| formula | space group | functional | volume [Å³ per atom] | observed |
|---|---|---|---|---|
| ferroelectric LiTaO3 | R3c | MACE-MPA-0+D3(BJ) (machine-learned potential) | 10.6 | volume = 10.57 Å³/atom (293 K, diffraction) |